DFT results

According to HSE06, a (112̄0)-oriented surface of Pb₂O₃ (dilead trioxide) in No. 148 (5.8 Å thick film) has a theoretical VBM–CBM gap of 2.05 eV. At the PBEsol level, a (101̄1)-oriented surface of scandium hafnium nitride Sc₄HfN₄ in No. 166 (5.5 Å thick film) shows a surface energy per unit area of 2.48 J/m^2. At the HSE06 level, a neutral interstitial O atom in Sc₂PdCu intermetallic in No. 225 (32-atom supercell) shows an electronic DOS in a window of about ±0.4 eV centered on the Fermi energy of 0.505 states/eV per atom. At the r2SCAN level, the neutral Zr self-interstitial in ordered Hf₀.₅Zr₁.₅N in No. 164 (36-atom supercell) shows a maximum atomic displacement in the host lattice of 0.274 Å. According to HSE06, a Pb-for-Ag substitution in AgAlS₂ (silver aluminum disulfide) in No. 156 (on 1 of 9 sublattice sites) has a theoretical largest spacing between adjacent energy levels near the Fermi level of 2.011 eV and a theoretical E_LUMO − E_HOMO of 0.000 eV. Measurements on undoped AgAlS2 (I-42d) find a band gap of 3.13 eV (single crystal, room-temperature gap). At the r2SCAN level, the (001) surface of Pb3SeTe2 in P4/nmm (18.8 Å film) shows a conduction band minimum below the vacuum level of 3.66 eV. According to PBEsol, a neutral C vacancy defect in hafnium tantalum carbide HfTaC₂ in No. 166 (relative to the pure elements, supercell of 28 atoms) has a defect formation enthalpy ΔHf of 0.94 eV. According to HSE06, a neutral Ag vacancy defect (site 1 of 2) in silver sulfide AgS₂ in No. 13 (24-atom supercell, Ag-rich conditions) (remark: doubtful: it includes the strain energy of another functional's geometry) has a defect formation enthalpy ΔHf of 1.90 eV. According to r2SCAN, a neutral Sc vacancy in Mg2Sc6C in Fm-3m (36-atom cell) has an electronic DOS in a window of about ±0.4 eV centered on the Fermi energy of 0.996 states/eV per atom. According to PET-OMat-S (machine-learned potential), TaWCo4 in P63mc has a Hill shear modulus of 100.8 GPa, a VRH-averaged elastic modulus E of 263.5 GPa, an elastic tensor component C11 of 394.6 GPa, an elastic tensor component C12 of 151.3 GPa, an elastic tensor component C13 of 143.7 GPa and an elastic tensor component C33 of 373.7 GPa. At the BLYP level, a (101̄0)-oriented surface of Ir₅Pd intermetallic in No. 164 (4.7 Å thick film) shows an electronic DOS in a window of about ±0.2 eV centered on the Fermi energy of 1.571 states/eV per atom. At the r2SCAN level, a neutral Cu-on-Ir antisite (next to 12 Ir) in Ir3Cu in P4/mmm (32-atom cell) shows a mean outward relaxation of the nearest neighbours around the defect of -0.011 Å and a maximum atomic displacement in the host lattice of 0.020 Å.